Simulation summary

Within MACE-MPA-0 (machine-learned potential), ordered NbNiSi0.75Ge0.25 in I4mm, #107 is found to have a heat of formation of -0.67 eV/atom.
CoRuZrP2 in I-4m2, #119 was studied in r2SCAN+rVV10, where its atomic volume equals 13.5 Å³ per atom.
scheelite SrWO4 in I41/a (+1.6% uniaxial strain along [110]) was studied in r²SCAN, where its atomic volume equals 14.8 Å³ per atom.
Within PBEsol, ZrTl2F6 in P-3m1, #164 (+2% biaxial strain parallel to (0001)) is found to have an atomic volume of 17.6 Å³ per atom.
ordered Sc0.5In0.25Al0.25N in P4mm, #99 was studied in PET-MAD-S 1.6 (machine-learned potential), where its minimum optical phonon frequency ω_min at the Γ point (imaginary modes negative) equals -181.2 cm⁻¹.
Ag2CuAu3 in C2/m, #12 was studied in r²SCAN, where its heat of formation equals -0.04 eV/atom.
In2Nb5Ti in I4/mmm, #139 was studied in PBEsol, where its minimum optical phonon frequency ω_min at the Γ point (imaginary modes negative) equals 78.41 cm⁻¹.
AlFe2Ge in Fm-3m, #225 was studied in HSE06, where its mean density of states in a window of roughly ±0.2 eV centred on EF equals 0.261 states/eV per atom and its largest on-site spin moment equals 0.000 μB.
Within r²SCAN, CsTlK2I4 in P2/m is found to have a minimum optical phonon frequency ω_min at the Γ point (imaginary modes negative) of 22.22 cm⁻¹.
NiLaO4 in P-1, #2 (+2% axial strain in the [001] direction) was studied in PBEsol, where its magnetization M equals 0.16 μB per atom.
Within PBEsol, VAu3Te4 in P-43m, #215 is found to have a C44 of 13.61 GPa, a VRH Poisson's ratio of 0.288, a speed of sound (longitudinal, polycrystalline) of 2.406 km s⁻¹, an isotropic aggregate VS of 1.312 km s⁻¹ and a θD^el of 141.3 K.
AgAu4Ni in P4/mmm, #123 was studied in r²SCAN (remark: without LO-TO splitting), where its top zone-centre optical mode equals 210 cm⁻¹.
Within rev-vdW-DF2, Pd2Te in P63/mmc, #194 is found to have a mean density of states in a window of roughly ±0.2 eV centred on EF of 0.624 states/eV per atom.
double perovskite ScBa2SbO6 (+2.25% (001) biaxial strain, out-of-plane dimension fixed) was studied in N12 (remark: without LO-TO splitting), where its top zone-centre optical mode equals 707 cm⁻¹.
Within r²SCAN, GaAuLi2 in F-43m, #216 is found to have a density of 7.920 g/cm3, a mean distance to the closest neighbouring atom of 2.673 Å, a lattice parameter along the a axis of 6.174 Å and an avg. NN distance at the Ga site (8 neighbors) of 2.673 Å. In the lab, it shows a = 6.188 Å.
Ba2BN2I in R-3m, #166 was studied in PBEsol, where its Hill shear modulus equals 10.43 GPa, its polycrystalline Young's modulus (Hill) equals 28.82 GPa, its C11 equals 65.30 GPa, its C12 equals 34.99 GPa and its C13 equals 27.69 GPa.
InY2RbS4 in P-6m2, #187 (+2% (11-20) biaxial strain, out-of-plane dimension fixed) was studied in HSE06, where its calculated band-gap energy equals 2.41 eV.
Within HISS, Sc4Sb2AsTe in Cmmm, #65 (in the Sc4Bi2AsTe lattice) is found to have a calculated band-gap energy of 0.00 eV.
Zn3PbSe2Te2 in Pm, #6 was studied in PET-OMat-S (machine-learned potential), where its bulk modulus K equals 31 GPa.
In2Ga4P3Bi3 in P3m1, #156 was studied in r²SCAN, where its atomic volume equals 27.8 Å³ per atom.
Within PET-OMAD-S (machine-learned potential), Al2ZnCuBa2 in P-6m2, #187 is found to have a Hill shear modulus of 11.77 GPa, a polycrystalline Young's modulus (Hill) of 31.99 GPa, a C11 of 57.80 GPa, a C12 of 41.59 GPa, a C13 of 24.89 GPa and a C33 of 49.29 GPa.
AuMoZrHf in F-43m, #216 was studied in BEEF-vdW, where its θD^el equals 257.9 K.
Within SCAN, Ba4H4At3I in I4mm, #107 is found to have an atomic volume of 30.2 Å³ per atom.
AlZn2Pt in P63/mmc, #194 was studied in PET-OMat-S (machine-learned potential), where its Hill shear modulus equals 46.13 GPa, its polycrystalline Young's modulus (Hill) equals 122.5 GPa, its C11 equals 210.0 GPa, its C12 equals 106.4 GPa, its C13 equals 65.78 GPa and its C33 equals 180.3 GPa.
Within HSE06, Mo2IrZn in P4/mmm is found to have a heat of formation of 0.07 eV/atom.
Within PBEsol, Rh2AgGa3 in P4/mmm (remark: without LO-TO splitting) is found to have a top zone-centre optical mode of 219 cm⁻¹.
Within r2SCAN+D3(BJ), BaSrMgMoO6 in F-43m (remark: without LO-TO splitting) is found to have a top zone-centre optical mode of 817 cm⁻¹.
Within PBEsol, Al3InSc2N6 in P-3m1, #164 is found to have a C13 of 94.47 GPa, a C33 of 497.9 GPa, a C44 of 136.6 GPa, a VRH Poisson's ratio of 0.226, a speed of sound (longitudinal, polycrystalline) of 9.150 km s⁻¹ and an isotropic aggregate VS of 5.442 km s⁻¹.
Within PBEsol, spinel V2MgO4 (remark: not the ground state; without LO-TO splitting) is found to have a top zone-centre optical mode of 674 cm⁻¹.
ScZnAlO4 in R3m (+2.4% uniaxial strain along [0001], other dimensions held) was studied in rVV10, where its calculated band-gap energy equals 2.78 eV.
chalcopyrite MgGeP2 was studied in LDA, where its atomic volume equals 21.5 Å³ per atom.
SnAlNaTe4 in I-4, #82 was studied in PBEsol, where its Hill shear modulus equals 5.69 GPa, its polycrystalline Young's modulus (Hill) equals 15.11 GPa, its C11 equals 27.43 GPa, its C12 equals 8.15 GPa, its C13 equals 12.82 GPa and its C33 equals 14.66 GPa.